DFT results

Formula; Symmetry; Method; Remark; Result; measured
barium iridate (BaIrO3); Pm-3m; revTPSS; -; lattice constant a 4.023 Å; a = 4.101 Å (diffraction)
tetragonal thallium monoselenide; I4/mcm; revTPSS; -; "longitudinal speed of sound 2.35 km/s; transverse speed of sound 1.34 km/s; Debye temperature 145 K"; Debye temperature 180 K (tetragonal)
CsInCl3; I4/m; r2SCAN; -; formation energy -1.7 eV per atom; -
CoSn-type RhPb; -; r2SCAN; -; formation energy -0.1 eV per atom; formation enthalpy -33 kJ/mol, or -0.171 eV/atom (high-temperature direct synthesis calorimetry)
rhodium silicide (RhSi); P2_1/c; HSEsol; -; volume 13 Å³ per atom; volume 13.04 Å³/atom (diffraction)
BaNd2Ti3O10; P2_1/m; BLYP; -; "lattice constant a 7.837 Å; lattice constant b 7.729 Å; lattice constant c 14.754 Å; cell angle β 97.53 degrees"; -
LuPd3; Pm-3m; PBE; -; lattice constant a 4.089 Å; a = 4.029 Å (diffraction)
t-sodium thioantimonate; -; r²SCAN-L; -; volume 23 Å³ per atom; volume 23.39 Å³/atom (diffraction)
Zn3P2S8; P-4n2; PBEsol; -; volume 21 Å³ per atom; volume 21.31 Å³/atom (diffraction)
PbTaSe2; P-6m2; PBE0; -; formation energy -0.8 eV per atom; -
CuNb3O8; P2_1/c; SCAN; -; "lattice constant a 7.510 Å; lattice constant b 5.040 Å; lattice constant c 15.282 Å; cell angle β 107.35 degrees"; a = 7.536 Å (powder X-ray diffraction, on the paper's own axes)
osmium digermanide (OsGe2); C2/m; PBE0; -; volume 15 Å³ per atom; -
Re2Al; I4/mmm; PET-OMATPES (a learned potential that was trained on r²SCAN), at its own relaxed structure and not DFT's; -; formation energy -0.3 eV per atom; -
YIG garnet; -; PBE0; -; calculated least direct gap 4.11 eV; band gap 2.8 eV
fcc iridium; -; r2SCAN; -; bulk modulus 381 GPa; bulk modulus 358 GPa (fcc)
skutterudite CeRu4Sb12; -; PBEsol; -; formation energy -0.3 eV per atom; -
alpha-NiS; P63/mmc; MS2; -; calculated band gap 1.0 eV; band gap 0.15 eV (hexagonal NiAs-type, low-temperature phase, single crystal, optical reflectivity)
CsYZnSe3; Cmcm; LAK; -; "lattice constant a 4.211 Å; lattice constant b 16.113 Å; lattice constant c 11.093 Å"; a = 4.141, b = 15.815, c = 10.928 Å (153 K, diffraction, on the paper's own axes)
chalcopyrite cadmium germanium phosphide; I-42d; r2SCAN; -; electronic permittivity 10.8; electronic permittivity 9.85 (chalcopyrite)
Sb5O7I; P2_1/c; rVV10; -; "lattice constant a 6.884 Å; lattice constant b 12.697 Å; lattice constant c 13.661 Å; cell angle β 121.29 degrees"; -
mercurous sulfate (Hg2SO4); P2/c; vdW-DF2; -; "lattice constant a 6.473 Å; lattice constant b 4.601 Å; lattice constant c 8.761 Å; cell angle β 92.77 degrees"; a = 6.277, b = 4.429, c = 8.36 Å (single crystal, 295 K, single-crystal X-ray diffraction, on the paper's own axes)
melilite-type dicalcium magnesium disilicate; -; LAK; -; volume 13 Å³ per atom; volume 12.81 Å³/atom (300 K, diffraction)
wurtzite zinc oxide; P6_3mc; PBE; -; volume 12 Å³ per atom; volume 11.90 Å³/atom (293 K, diffraction)
lanthanum tetraboride (LaB4); P4/mbm; optB88-vdW; -; "lattice constant a 7.317 Å; lattice constant c 4.189 Å"; a = 7.323, c = 4.181 Å (tetragonal)
strontium thiogallate (SrGa2S4); Fddd; PBEsol; -; static dielectric constant 9; static permittivity 14 (orthorhombic)
sphalerite-type cadmium telluride; -; BLYP; -; volume 39 Å³ per atom; volume 34.01 Å³/atom (diffraction)
AlB2-type uranium diboride; -; revTPSS; -; formation energy -0.6 eV per atom; formation enthalpy -164.5 kJ/mol, or -0.5683 eV/atom (298 K)
zinc-blende mercury selenide; F-43m; HSE06; -; Debye temperature 156 K; Debye temperature 151 K
MnWO4; P2/c; PBE+D3; D3 may have made this false; "lattice constant a 4.744 Å; lattice constant b 5.749 Å; lattice constant c 4.993 Å; cell angle β 91.05 degrees"; a = 4.824, b = 5.75, c = 4.99 Å (on the paper's own axes)
D023 hafnium trialuminide; -; r2SCAN; -; volume 17 Å³ per atom; -
B19 MoPt; -; SCAN; -; volume 15 Å³ per atom; -
LiGdF4; I41/a; PBE; -; "isotropic shear modulus 30.4 GPa; isotropic Young's modulus 80.3 GPa; isotropic Poisson's ratio 0.320; elastic constant C11 108 GPa; elastic constant C12 48.8 GPa; elastic constant C13 55.8 GPa"; -